DFT results

PtCu<sub>2</sub>Al (I-4m2, no. 119), on the lattice of PtNi2Al | MACE-MPA-0 (machine-learned potential) (remark: without LO-TO splitting) | top zone-centre optical mode 301 cm^-1
pyrochlore-type Sc<sub>2</sub>Si<sub>2</sub>O<sub>7</sub>, -1% biaxial strain in the (111) plane | r2SCAN+D3(BJ)-ATM (remark: without LO-TO splitting) | top zone-centre optical mode 911 cm^-1
ZrNiAgAl (P-6m2, no. 187) | EAM (force field) (remark: without LO-TO splitting) | top zone-centre optical mode 273 cm^-1
ScTiO (P4/nmm, no. 129) | HSE06 (remark: without LO-TO splitting) | top zone-centre optical mode 430 cm^-1
B8 BaO | rigid-ion Morse (force field) (remark: without LO-TO splitting) | top zone-centre optical mode 464 cm^-1 [experiment: BaO (Fm-3m): highest zone-centre phonon 146 cm⁻¹ (infrared TO mode)]
Ni<sub>7</sub>Ag (Fm-3m, no. 225), on the lattice of Pd7Ag | EAM (force field) (remark: without LO-TO splitting) | top zone-centre optical mode 177 cm^-1
AlGa3P3As (Pm) | r2SCAN (remark: without LO-TO splitting) | top zone-centre optical mode 439 cm^-1
Mg<sub>4</sub>MnSe<sub>2</sub>Te<sub>3</sub> (Imm2, no. 44) | PET-OMat-S (machine-learned potential) (remark: not the ground state; without LO-TO splitting) | top zone-centre optical mode 293 cm^-1